[PET-OMat-S (machine-learned potential)] tetragonal LaMgBN (P4/nmm): volume per atom = 15.9 A^3/atom
[DFT-PBEsol] tetragonal BeMoO4 (I-4): volume per atom = 19.7 A^3/atom
[MACE-MPA-0 (machine-learned potential)] hexagonal close-packed Ca, initially HCP: volume per atom = 42.5 A^3/atom [experimental value: Ca (Fm-3m): volume 43.34 Å³/atom (diffraction)]
[PET-OMAD-S (machine-learned potential)] Al (R-3m): volume per atom = 23.1 A^3/atom [experimental value: Al (Fm-3m): volume 16.41 Å³/atom (diffraction)]
[r2SCAN+SOC] LaAuGe (P63mc), +1.5% biaxial strain in the (0001) plane: volume per atom = 24.1 A^3/atom [experimental value: unstrained LaAuGe (P63mc): volume 23.45 Å³/atom (diffraction)]
[PET-OMAD-S (machine-learned potential)] C11b TaNi2: volume per atom = 12.8 A^3/atom [experimental value: volume 13.23 Å³/atom (diffraction)]
[DFT (r2SCAN)] half-Heusler ZrCoAs: volume per atom = 16.3 A^3/atom
[PET-OMAD-S (machine-learned potential)] rhombohedral KNbO3 (R3m): volume per atom = 12.9 A^3/atom [experimental value: KNbO3 (P4mm): volume 12.98 Å³/atom (diffraction)]